Experiment gives TiO2 (rutile, P42/mnm) a highest zone-centre phonon of 826 cm⁻¹ (Raman). According to PET-OMAD-S (machine-learned potential), baddeleyite-type TiO2 (space group P21/c) (remark: without LO-TO splitting) has a top optical phonon of 773 cm⁻¹.
According to PBE+D3, zinc-blende AlAs (space group F-43m) (-0.5% uniaxial strain along [001]) (remark: doubtful) has a hole mass (harmonic mean over directions) of 0.236 m_e, an energy relative to the unstrained cell of 0.126 meV/atom and a uniaxial stress, positive in tension of -0.349 GPa.
According to MACE-MPA-0 (machine-learned potential), TiTaGe₂ (space group P4/mmm, No. 123) has an energy of formation of -0.3 eV per atom.
At the DFT (PBEsol) level, WC-type TaN (+2.25% uniaxial strain along [1-100]) shows a lowest optical phonon at the zone centre (negative if imaginary) of 508.6 cm⁻¹.
When SrSe (Fm-3m) is measured, the smallest direct gap is 4.47 eV (single crystal, optical spectra). According to GW (G0W0 from PBEsol), rock salt SrSe (space group Fm3̄m, No. 225) has a computed smallest direct gap of 4.059 eV.
Measurements on Cu (Fm-3m) find a C44 of 75.6 GPa (fcc, single crystal, 298 K), a Poisson's ratio of 0.34 (isotropic), a longitudinal speed of sound of 4700 m/s (mean value), a transverse speed of sound of 2.26 km/s (293 K, isotropic solid) and a Debye temperature of 320 K (calorimetric). At the DFT (PBEsol) level, Cu (space group Fm-3m) shows an elastic constant C44 of 91.71 GPa, a Poisson's ratio (Hill average) of 0.341, a longitudinal speed of sound in a polycrystal of 5.111 km/s, a transverse speed of sound in a polycrystal of 2.511 km/s and an elastic Debye temperature of 373.5 K.
At the r2SCAN meta-GGA level, CuAl₅ (space group P2/m, No. 10) shows a lowest optical phonon at the zone centre (negative if imaginary) of 91.74 cm⁻¹.
At the DFT-LDA level, alpha-Ti (space group P6₃/mmc, No. 194) (at 15 GPa) shows a density of states within about 0.2 eV of the Fermi level of 0.974 states/eV per atom and a mean Fermi velocity of 2.746 10⁵ m/s.
In the lab, unstrained MgO (Fm-3m) shows a band gap of 7.8 eV. At the GW (G0W0 from PBE) level, MgO (+3.38% shear strain between [001] and [110]) shows a computed band gap of 7.0 eV.
At the DFT (PBEsol) level, VWN (space group P4/nmm, No. 129) shows an elastic constant C33 of 531.3 GPa, an elastic constant C44 of 116.0 GPa, a Drude plasma energy (mean over directions) of 6.378 eV, a Drude plasma energy (in the basal plane) of 7.605 eV, a Drude plasma energy (along c) of 2.520 eV and a resistivity times mean free path, ρλ (mean over directions) of 8.314 10⁻¹⁶ Ω m².
According to DFT (PBEsol), TaNbMoP₃ (space group P6̄, No. 174) has an elastic constant C33 of 436.7 GPa, an elastic constant C44 of 202.0 GPa, a Drude plasma energy (mean over directions) of 3.885 eV, a Drude plasma energy (in the basal plane) of 3.753 eV, a Drude plasma energy (along c) of 4.136 eV and a resistivity times mean free path, ρλ (mean over directions) of 15.06 10⁻¹⁶ Ω m².
According to TPSS, NbFeSb half-Heusler has a volume of 17 Å³ per atom.